Calculated properties

## Ag$_2$SrS$_2$ in I4$_1$/amd, tetragonal, under uniaxial strain of -2% in the [110] direction
GGA-PBEsol results
atomic volume: 22.7 A^3/atom

## half-Heusler PdScSb, (001) plane strained biaxially by +1%
GGA-PBEsol results
atomic volume: 21.0 A^3/atom

## AlTe in R3m
rev-vdW-DF2 results
atomic volume: 31.3 A^3/atom

## Sb2Te3 in C2/m
r2SCAN+D3(BJ) results
atomic volume: 32.8 A^3/atom
experiment: Sb2Te3 (R-3m): volume = 31.24 Å³/atom (diffraction)

## TiLaAs in P4/nmm, tetragonal
HSEsol results
atomic volume: 21.9 A^3/atom

## MgNbCuNi in F-43m
DFT-LDA results
atomic volume: 13.8 A^3/atom

## lithium fluorosulfonate in C2/m, monoclinic, (001) plane strained biaxially by +1.5%
HSE06+D3(BJ) results
atomic volume: 12.8 A^3/atom
experiment: unstrained LiSO3F (C2/m): volume = 13.50 Å³/atom (diffraction)

## MoNb$_3$CN$_2$ in Immm, orthorhombic
HSE results
atomic volume: 11.6 A^3/atom

## Pd$_3$AgCa$_8$ in P422, tetragonal
SG4 results
atomic volume: 27.5 A^3/atom

## WCaSe$_4$ in I4$_1$/a, tetragonal
optB88-vdW results
atomic volume: 28.1 A^3/atom

## hcp Au in P63/mmc
r2SCAN+rVV10 results
atomic volume: 17.3 A^3/atom
experiment: volume = 17.77 Å³/atom (diffraction)

## orthorhombic MgSiN2 in Pna21
MS0 results
atomic volume: 10.6 A^3/atom